HfSbSe4 in C2/m; r²SCAN+D3(BJ); average spacing between adjacent layers 6.186 angstrom
ScInO3 in R3, neutral O vacancy (site 2 of 2), 40-atom cell, from the pure elements; PBEsol; formation enthalpy 3.87 eV
ordered Hf0.5Zr0.5SSe in P21/m, ultrathin sheet, 4-layer stack; r²SCAN+D3(BJ); cleaving energy 0.35 J/m²
calcium fluoride in P42/mnm; PBEsol; bulk modulus B0 69 GPa; vs experiment: CaF2 (cubic, Fm-3m): bulk modulus 82.7 GPa (single crystal)
Zn2SbPI2 in Pm; rev-vdW-DF2; median optical transition energy E_med 4.102 eV; energy of mixing ΔE_mix (reference states: ZnSbI and ZnPI, both in space group Cmcm) 10.52 meV atom⁻¹
ScHf2Si2 (scandium hafnium silicide) in P4/mbm, (100) face, slab thickness = 3.5 Å; HSE06; N(E) within ~0.2 eV of EF 0.749 states/eV per atom
β-magnesium molybdate in C2/m; r2SCAN; onset of the high-absorption region (α ≥ 10/μm) 4.394 eV; optical reflectance for 589 nm light 12.48 %; real refractive index (589 nm) 2.093; Im(ñ) at 589 nm 0.000; real refractive index (193 nm) 2.021; vs experiment: refractive index 1.82 (powder, at 589 nm, least principal value, grain immersion in white light)
PdNi7Ge2Si6 in Pm, Ge_Ni⁰ center (next to 2 Ni, 2 Pd and 6 Si), 32-atom simulation cell; LDA; N(E) within ~0.4 eV of EF 0.361 states/eV per atom
TaW3Se6Te2 in P3m1, P_Se center (site 6 of 6), 1 out of 18; HSE06+D3(BJ) (remark: doubtful: the cell isn't fully relaxed); ΔE_sub 1.24 eV
full-Heusler MnRu2Sb; PBEsol; N(E) within ~0.4 eV of EF 0.570 states/eV per atom; spin polarization around the Fermi energy 90.25 %; maximum local spin moment 3.425 Bohr magnetons; magnetocrystalline anisotropy energy E_MCA (positive favors an easy axis) 0.000 meV atom⁻¹; MAE density (easy axis if positive) 0.000 MJ/m³; orbital magnetic moment of the most magnetic element 0.035 Bohr magnetons; vs experiment: ordered moment 4.4 μB (for Mn, neutron diffraction)
ordered Mg0.25Zn0.75S0.5Te0.5 in Pm, P_S center (next to 1 Mg and 3 Zn), 1 out of 8; LDA (remark: doubtful: it includes the strain energy of another functional's geometry); ΔE_sub 1.94 eV
Sc2Mn2CSi2 in I4/mmm, Sc_i⁰ center, 35-atom simulation cell; r²SCAN+rVV10 (remark: doubtful); total spin magnetic moment of the cell 9.952 Bohr magnetons
Ta2WMn in Pmma, (100) surface, 8.9 Å film; PBEsol; N(E) within ~0.2 eV of EF 0.852 states/eV per atom
intermetallic Y4IrAg3 (110) in P4/mmm, slab thickness = 4.9 Å; r²SCAN+rVV10; γ_surf 1.19 J/m²
Sc4Rh2PtGa in R-3m, Sn substituting for Ga, 1 in 4; SG4; N(E) within ~0.4 eV of EF 0.570 states/eV per atom
CdHg5S6 (cadmium mercury sulfide) in P1, Ag_Cd center, 1 out of 4; LDA (remark: doubtful); total spin magnetic moment of the cell 0.000 Bohr magnetons; maximum local spin moment 0.000 Bohr magnetons